Computed values

| formula | space group | case | functional | remark | top optical phonon [cm⁻¹] | observed |
|---|---|---|---|---|---|---|
| NiRh2MgC | P4/mmm, No. 123 | (110) plane strained biaxially by -1.6% | MACE-MPA-0 (machine-learned potential) | without LO-TO splitting | 479 | - |
| LaAgBi2 | P4/nmm | - | DFT (r2SCAN) | without LO-TO splitting | 122 | - |
| MoScN3 | Ama2, No. 40 | - | DFT (r2SCAN) | without LO-TO splitting | 921 | - |
| GeHfO3 | R3m, No. 160 | - | DFT (PBEsol) | without LO-TO splitting | 649 | - |
| Bi2HfBa | R-3m, No. 166 | (0001) plane strained biaxially by -1% | PET-OMat-S (machine-learned potential) | without LO-TO splitting | 122 | - |
| yavapaiite-type ZrBaP2O8 | - | - | DFT (PBEsol) | without LO-TO splitting | 1168 | - |
| ZrCu6Al | P4/mmm | - | DFT (PBEsol) | without LO-TO splitting | 297 | - |
| CdP2 | P6_3/mmc, No. 194 | - | DFT (r2SCAN) | without LO-TO splitting | 537 | CdP2 (P43212): highest zone-centre phonon = 465.7 cm⁻¹ (single crystal, infrared reflectance) |
| GaTiLu | P4/nmm, No. 129 | - | hybrid DFT (HSE06) | without LO-TO splitting | 264 | - |
| GaLuSe2 | R-3m, No. 166 | - | DFT (PBEsol) | without LO-TO splitting | 169 | - |
| Pb4ZnTeSe4 | I4/m | - | DFT (PBEsol) | without LO-TO splitting | 143 | - |
| LiAuCaGe2 | I-4m2, No. 119 | - | DFT (r2SCAN) | without LO-TO splitting | 369 | - |
| AuCa2Si | Fm-3m, No. 225 | - | DFT (PBEsol) | without LO-TO splitting | 221 | - |
| Ra2ZnTeO6 | Fm-3m | - | PET-MAD-S 1.6 (machine-learned potential) | without LO-TO splitting | 606 | - |
| Al6PAs5 | P-4m2, No. 115 | - | DFT (PBEsol) | without LO-TO splitting | 428 | - |
| CdCN2 | R-3m, No. 166 | under +2.4% shear between [11-20] and [1-100] | hybrid DFT (HSE06) | without LO-TO splitting | 2058 | - |
| L12 Pt3Co | - | (001) plane strained biaxially by -3% | MEAM (force field) | without LO-TO splitting | 226 | - |
| Mn2C | I4/mcm, No. 140 | - | PET-OMat-S (machine-learned potential) | without LO-TO splitting | 506 | - |
| Ti6O | P-31m, No. 162 | [0001] axis strained uniaxially by +3.6% | DFT (PBEsol) | without LO-TO splitting | 501 | - |
| SnNi | P6_3/mmc, No. 194 | - | HISS | without LO-TO splitting | 273 | - |
| RhIr2Ta3Zr6 | Cmmm, No. 65 | - | PET-OMAD-S (machine-learned potential) | without LO-TO splitting | 209 | - |
| AuLaO2 | R-3m, No. 166 | (0001) plane strained biaxially by +0.5% | DFT (PBEsol) | without LO-TO splitting | 641 | - |
| Al2Se5 | I4/m, No. 87 | [100] axis strained uniaxially by +2% | DFT (r2SCAN) | without LO-TO splitting | 417 | - |
| W3Ta2Ti | P2/m, No. 10 | - | EAM (force field) | without LO-TO splitting | 275 | - |
| PbSiC | Imm2, No. 44 | - | PET-OMat-S (machine-learned potential) | without LO-TO splitting | 596 | - |
| Li2SrSiSSe3 | Cm, No. 8 | - | MACE-MPA-0 (machine-learned potential) | without LO-TO splitting | 464 | - |
| Pd2Ta | Immm, No. 71 | [001] axis strained uniaxially by -0.75% | PET-OMat-S (machine-learned potential) | without LO-TO splitting | 201 | - |
| ReNb3S8 | R3m, No. 160 | - | rVV10 | without LO-TO splitting | 387 | - |
| ZrHfCO | P4/mmm, No. 123 | - | PET-OMAD-S (machine-learned potential) | without LO-TO splitting | 546 | - |
| SnInZn | P4/nmm, No. 129 | - | DFT (PBEsol) | without LO-TO splitting | 160 | - |
| AgAlS2 | P42/m | - | MACE-MPA-0 (machine-learned potential) | without LO-TO splitting | 473 | - |
| CaO2 | Pa-3, No. 205 | - | SevenNet-0 (machine-learned potential) | without LO-TO splitting | 893 | - |